First-principles data

sX-LDA run on galena (PbS) (space group Fm-3m), Ta_Pb, sublattice concentration 1/16 (remark: doubtful: the moment doesn't fit the electron count, so bands are partly filled on this k-mesh) finished: computed widest band gap in the vicinity of the Fermi level = 0.861 eV, computed HOMO-LUMO gap = 0.000 eV, net spin magnetic moment per cell = 2 μ_B, max. atomic spin moment ms = 1.238 μ_B; vs experiment: undoped PbS (Fm-3m): band gap = 0.41 eV (powder, diffuse reflectance)
HSE06 run on orthorhombic TaNbCo (space group Fmmm), Ir_Co, sublattice concentration 1/12 finished: substitution energy E_sub = -1.50 eV